Computed values

compound; symmetry; case; method; V/N [A^3/atom]; experimental value
B2 ruthenium monoaluminide; Pm-3m; at 2.5 GPa; PBEsol; 13.0; RuAl (Pm-3m) at ambient pressure: volume 13.39 Å³/atom (diffraction)